Computed values

optB88-vdW run on chalcopyrite AlCuTe2 finished: mean atomic volume = 28.0 Å3/atom
vdW-DF2 run on Lu (P63/mmc), pressure: 6 GPa (remark: doubtful) finished: average v_F = 2.988 10⁵ m/s
MACE-MPA-0 (machine-learned potential) run on InSc2YN4 (I-4m2) finished: arithmetic mean of the Voigt and Reuss shear moduli = 123.7 GPa, Hill-averaged Young's modulus = 302.5 GPa, c11 = 342.9 GPa, c12 = 100.5 GPa, c13 = 111.8 GPa, c33 = 305.4 GPa
DFT-PBEsol run on Ca3SiO (Imma) finished: mean atomic volume = 20.3 Å3/atom; vs lab value: Ca3SiO (Pnma): volume = 20.98 Å³/atom (diffraction)
rSCAN run on MoNbCN (C2), ε_biax = -1% in the (001) plane finished: mean atomic volume = 10.5 Å3/atom
DFT-PBE run on PbGe4STe4 (R3m) (remark: doubtful: it includes the strain energy of another functional's geometry) finished: formation energy = -0.22 eV atom⁻¹
DFT-PBE run on bcc Fe finished: magnetic moment per atom = 2.17 μB/atom; vs lab value: saturation moment per atom = 2.217 μB
DFT-PBE run on Ga2CS (R3m) (remark: doubtful) finished: orientationally averaged electronic relative permittivity ε_r,∞ = 8.207, orientationally averaged refractive index in the long-wavelength limit = 2.865